PBE+D3(BJ) predicts that Al2 As1 Ga1 N2 (space group P21, no. 4) (remark: doubtful: it includes the strain energy of another functional's geometry) has a formation energy of -0.76 eV/atom.

PET-OMat-S (machine-learned potential) gives Nb substituting for Hf (site 1 of 2) in Hf2ZrSnO8 (space group Pmmm) (1 in 4) a substitution energy of 3.49 eV.

r2SCAN predicts that C2 Ge1 Si2 Sn1 (space group Cm, no. 8) has a cell length a of 11.43 Å, a b-axis length of 3.481 Å and a c of 5.036 Å.

vdW-DF-cx gives a nanosheet of Br1 I1 Pb1 (space group R3m, no. 160) (2 ML) (remark: doubtful) a valence band maximum below the vacuum level of 6.18 eV.

HSE06@PBE predicts that the (001) surface of HAlO2 (space group Pa-3) (9.5 Å film) has a CBM depth below vacuum of 2.27 eV.

r2SCAN predicts that the neutral Al_i defect in ordered Al1.5In0.5O3 (space group R3, no. 146) (40-atom supercell) has a max. displacement of host atoms of 0.453 Å.

MACE-MPA-0+D3(BJ) (machine-learned potential) predicts that Hf1 O8 Ti2 Zr1 (space group I-4m2, no. 119) has a volume per atom of 12.4 Å³ per atom.

PBE predicts that GeSn3O8 (space group Immm) has a highest phonon frequency at q = 0 for the cell used in the calculation of 740.5 cm⁻¹.

PBEsol predicts that cubic RuSe2 has a calculated energy gap of 0.17 eV. In the lab, RuSe2 (Pa-3) shows a band gap of 0.9 eV.

r2SCAN gives the Cu_Ag defect in Ag (space group Fm-3m, no. 225) (1 out of 27) a substitution energy of 0.42 eV.

WC predicts that hexagonal GaN has a calculated energy gap of 1.73 eV. Experimentally, it has a band gap of 3.4 eV (bulk).

HSE06@PBE gives a nanosheet of Bi1 In1 Se2 Te1 (space group R3m, no. 160) (3 ML) a calculated direct band gap of 1.477 eV.

r2SCAN predicts that chalcopyrite CdGeP2 (space group I-42d) has a volume per atom of 22.5 Å³ per atom. Measurements on CdGeP2 (I-42d) find a volume of 22.15 Å³/atom (diffraction).

optB88-vdW predicts that the S_Sb defect in chalcopyrite-type ZnSnSb2 (1 out of 16) (remark: doubtful: it includes the strain energy of another functional's geometry) has a substitution energy of -0.64 eV.

r²SCAN+rVV10 gives wurtzite SiC(10-10) (slab thickness 5.4 Å, H-passivated) (remark: doubtful: it includes the strain energy of another functional's geometry) a surface energy referenced to the bulk and molecular H2 of 0.157 J/m².

PBE predicts that Ca1 Cl2 (space group Fm-3m, no. 225) has a calculated energy gap of 4.87 eV. Measurements on Ca1 Cl2 (Pnnm) find a band gap of 10.5 eV (single crystal, XPS and quantum yield).